{"formula": "beta-Ga2O3", "sg": "C2/m", "experimental value": "volume = 10.44 Å³/atom (273 K, diffraction)", "xc": "r2SCAN+D4", "atomic volume [A^3/atom]": 10.4}